DFT results

BEEF-vdW predicts that Cr1 Ru1 Ta2 (space group P4/mmm, No. 123) has an electronic density of states near the Fermi level (within about 0.2 eV) of 0.387 states/eV per atom and an average Fermi velocity of 3.534 10⁵ m/s.

GGA-PBEsol predicts that S5 Se3 Sn2 W1 Zr1 (space group P1, No. 1) (remark: doubtful: the cell and its end members may not have kept one structure) has an energy of mixing ΔE_mix (reference states: ZrWSn2S8 and ZrWSn2Se8, both in space group C2/m) of -10.39 meV per atom.

LDA gives Mg2 Se1 Te1 (space group P3m1, No. 156) a formation energy of -1.02 eV atom⁻¹.

TPSSh gives GaAlAsSb (space group P3m1) (at 4 GPa) a calculated band gap of 1.07 eV.

HSE06 predicts that As2 Hf1 Ru2 Zr1 (space group P-4m2, No. 115) has a calculated band gap of 0.00 eV.

GGA-PBEsol gives Al3 Ga1 In1 N5 (space group R3m, No. 160) a formation energy of -0.91 eV atom⁻¹.

MS2 gives CrAg3Se4 (space group P-43m) a net magnetization of 0.18 μB/atom.

GGA-PBEsol gives Ag1 Hf1 Nb1 O5 (space group C2/c, No. 15) a formation energy of -2.41 eV atom⁻¹.

PBEsol+SOC predicts that Nb1 W2 (space group Fd-3m, No. 227) has a calculated band gap of 0.00 eV.

HSE06 predicts that Hf1 Ir1 Ru1 Tl1 (space group F-43m, No. 216) (in the unit cell of HfRuIrAl) has a calculated band gap of 0.00 eV.

HSE06 gives magnesium antimonate (space group C2/m, No. 12) a calculated band gap of 3.28 eV. Experimentally, MgSb2O6 (P42/mnm) has an optical gap of 4.3 eV (powder, optical).

MACE-MPA-0 (machine-learned potential) gives SrCa2MgO4 (space group Cmmm) (remark: doubtful: the cell and its end members may not have kept one structure) an energy of mixing ΔE_mix (reference states: Ca3MgO4 and Sr3MgO4, both in space group Cmmm) of 3.380 meV per atom.

r²SCAN gives Ga1 In1 P3 Sc1 (space group P6_3mc, No. 186) (in the unit cell of InGaAlP3) (remark: without LO-TO splitting) a highest Γ-point phonon frequency of 429 1/cm.

LDA predicts that Se1 Ti3 (space group Cmcm, No. 63) has an electronic density of states near the Fermi level (within about 0.2 eV) of 0.815 states/eV per atom.

rev-vdW-DF2 predicts that Hf2 N1 Zn1 (space group P6_3/mmc, No. 194) (under 3 GPa) has an electronic density of states near the Fermi level (within about 0.2 eV) of 0.388 states/eV per atom.

GFN1-xTB (tight binding) gives Ga1 In4 P4 Sb1 (space group Imm2, No. 44) (remark: without LO-TO splitting) a highest Γ-point phonon frequency of 351 1/cm.